Calculated properties

DFT-PBEsol run on La2Si2N4S(10-1) surface in P2_1, no. 4 finished: surface energy = 1.05 J/m2
DFT-r2SCAN run on anti-CdI2-type tantalum hemicarbide finished: density = 14.99 g/cm3, cohesive energy = 8.54 eV/atom, N(EF) = 0.209 per eV per atom [measured: density 15.1 g/cm³ (298 K); Ta2C (hexagonal): cohesive energy 8.58 eV per atom (atomization energy from thermochemical data at 298 K)]
DFT-r2SCAN run on TaTi3Li8N8 in P-3m1, no. 164 finished: density = 4.60 g/cm3, energy above the convex hull of competing phases = 67 meV per atom, cohesive energy = 4.84 eV/atom, N(EF) = 0.22 per eV per atom
r2SCAN+rVV10 run on α-tin monosulfide, temperature: 300 finished: lattice thermal conductivity along the most conductive direction at 300 K (BTE, r2SCAN) = 4.18 W m-1 K-1, isotopically pure average lattice thermal conductivity at 300 K (r2SCAN, BTE) = 2.52 W m-1 K-1, four-phonon scattering fraction for heat-carrying modes at 300 K from the Boltzmann transport equation with r2SCAN = 10.5 %, phonon MFP at 50% of cumulative κL at 300 K from the Boltzmann transport equation with r2SCAN = 12.6 nm, lattice contribution to the thermal conductivity along a at 300 K (Boltzmann transport, r2SCAN functional) = 1.43 W m-1 K-1, BTE-calculated b-direction phonon thermal conductivity κph at 300 K in r2SCAN = 4.18 W m-1 K-1 [measured: thermal conductivity 2.42 W/(m K) (single crystal, 300 K, light flash and DSC)]